Na2ZnSn2S6 (Fdd2): calculated and measured properties

### Band gap
| source | value | notes |
|---|---|---|
| DFT-HSE06 | 2.87 eV | calculated |
| DFT-PBEsol | 1.68 eV | calculated |
| r2SCAN+D4 | 2.22 eV | calculated |
| QSGW with the vertex, on the r2SCAN+rVV10 structure | 3.72 eV | calculated |
| G0W0@PBE, on the r2SCAN+rVV10 structure | 3.17 eV | calculated |
| PBE+D3 | 1.74 eV | calculated |
| DFT-PBE | 1.68 eV | calculated |
| PBE0 | 3.57 eV | calculated |
| vdW-DF-cx | 1.68 eV | calculated |
| DD-r2SCANH with spin-orbit coupling, on the r2SCAN+rVV10 structure | 3.56 eV | calculated |
| evGW0, on the r2SCAN+rVV10 structure | 3.63 eV | calculated |
| AM05 | 1.78 eV | calculated |
| HISS, on the r2SCAN+rVV10 structure | 3.32 eV | calculated |
| DFT-r2SCAN | 2.19 eV | calculated |
| expt. | 2.71 eV | orthorhombic |

### Volume
| source | value | notes |
|---|---|---|
| RPBE | 28.41 Å³/atom | calculated |
| PBE0 | 26.08 Å³/atom | calculated |
| PBE+D3 | 24.81 Å³/atom | calculated |
| revPBE | 28.11 Å³/atom | calculated |
| DFT-HSE06 | 26.15 Å³/atom | calculated |
| DFT-r2SCAN | 25.81 Å³/atom | calculated |
| r2SCAN+D3 | 25 Å³/atom | calculated |
| rVV10 | 25.74 Å³/atom | calculated |
| OFR2 | 24.92 Å³/atom | calculated |
| optB88-vdW | 25.63 Å³/atom | calculated |
| DFT (LDA) | 23.82 Å³/atom | calculated |
| HSEsol | 25.1 Å³/atom | calculated |
| DFT-PBEsol | 25.07 Å³/atom | calculated |
| DFT-PBE | 26.63 Å³/atom | calculated |
| expt. | 25.28 Å³/atom | 293 K, diffraction |

### Density
| source | value | notes |
|---|---|---|
| r2SCAN+rVV10 | 3.26 g/cm³ | calculated |
| expt. | 3.231 g/cm³ | orthorhombic, from X-ray cell |
| expt. | 3.239 g/cm³ | orthorhombic, from X-ray cell |